DFT results

## Ti3GeO8 (Cm), +1.5% biaxial strain in the (100) plane
PBEsol results
calculated E_gap: 2.29 eV

## ordered YSc0.5In0.5N2 (No. 10), -2.4% isotropic strain within the (001) plane
LDA results
calculated E_gap: 0.52 eV

## Al3PAsSb (No. 44)
GW (G₀W₀@PBE) results
calculated E_gap: 1.72 eV

## K2LiSbI6 (No. 225)
HSE06 results
calculated E_gap: 2.25 eV

## BiCoO2S (Pmm2), at 1.5 GPa
rev-vdW-DF2 results
calculated E_gap: 0.00 eV

## Mg2AsBr (R3m)
LDA (VWN) results
calculated E_gap: 0.00 eV

## TiO2 (P42/mnm), on the lattice of SnO2
B3LYP results
calculated E_gap: 3.16 eV
experimental value: unstrained TiO2 (rutile, P42/mnm): band gap 3.0 eV

## cubic zirconia (No. 225)
HSE06@PBE results
calculated E_gap: 5.44 eV
experimental value: band gap 5.7 eV (cubic)

## cubic potassium tantalate
PW91 results
calculated E_gap: 2.18 eV
experimental value: band gap 3.62 eV (perovskite, cubic, 286 K, second of two analyses, Faraday effect)

## BaPbSn2O6 (P4/mmm), -3% uniaxial strain along [110], other dimensions held
HSE06@PBE results
calculated E_gap: 2.71 eV

## GeC5 (No. 156), +2.4% equibiaxial strain in (0001), other strain components zero
LDA results
calculated E_gap: 1.52 eV

## ordered GeZr0.5Ti0.5O3 (No. 38)
SCAN results
calculated E_gap: 2.74 eV

## CdMgTe2 (Pmmm), on the lattice of CdMnTe2
TPSS results
calculated E_gap: 0.00 eV

## Sb2SeTe2 (No. 160), -1.6% isotropic strain within the (0001) plane
LDA results
calculated E_gap: 0.19 eV
experimental value: unstrained Sb2SeTe2 (alloy, R-3m): band gap 0.24 eV (300 K, infrared transmission)

## HfNbNO3 (P21), -1.5% biaxial strain in the (001) plane
LDA results
calculated E_gap: 2.54 eV

## VOBr, sheet
HSE06 results
calculated E_gap: 2.44 eV

## MoSSe (No. 187)
GW (G₀W₀@PBE) results
calculated E_gap: 1.08 eV
experimental value: MoSSe (P3m1): optical gap 1.78 eV (film, 1 layer, 0 K, photoluminescence of the neutral exciton)

## ordered AgCl0.6I0.4 (No. 71), +2% isotropic strain within the (001) plane
HSE06@PBE results
calculated E_gap: 1.82 eV

## ordered Cd0.5Zn0.5C2N2S2 (No. 82), under uniaxial strain of -1.2% in the [001] direction
HSE06@PBE results
calculated E_gap: 4.77 eV

## InVSe4 (No. 14), under uniaxial strain of -1% in the [010] direction
PBEsol results
calculated E_gap: 0.00 eV

## ordered Cd0.5Zn0.5Te (No. 156), under uniaxial strain of +0.8% in the [1-100] direction
HSE06@PBE results
calculated E_gap: 1.54 eV

## cadmoselite (cadmium selenide)
HSE06@PBE results
calculated E_gap: 1.37 eV
experimental value: band gap 1.8 eV (hexagonal)

## strontium stannate (SrSnO3) (No. 74), under uniaxial strain of +1.6% in the [100] direction
AM05 results
calculated E_gap: 1.33 eV
experimental value: unstrained SrSnO3 (Pnma): optical gap 4.1 eV (roughly, an indirect gap, at an unstated temperature)

## cubic BaZrO3 (Pm-3m), at 6 GPa
HSE06@PBE results
calculated E_gap: 5.12 eV
experimental value: BaZrO3 (perovskite, Pm-3m) at ambient pressure: band gap 5.0 eV (powder, optical spectroscopy)